Computed values

Experimentally, unstrained AgAlO2 (Pna21) has a band gap of 2.95 eV (powder). Calculations on AgAlO2 in Pna21 (-3.6% biaxial strain in the (001) plane, other dimensions held) with vdW-DF3-opt1 yield a computed band-gap energy of 0.9 eV.

Calculations on LuHI in R-3m with rVV10 yield a V/N of 22 Å3/atom.

Calculations on Sc2TeSe in No. 166 with PBEsol+SOC (remark: doubtful: it includes the strain energy of another functional's geometry) yield an E − E(P63/mmc) of 65.54 meV per atom.

With CAM-B3LYP, we obtain for In2Al3PAs4 in No. 119 a computed min. direct gap of 4.314 eV.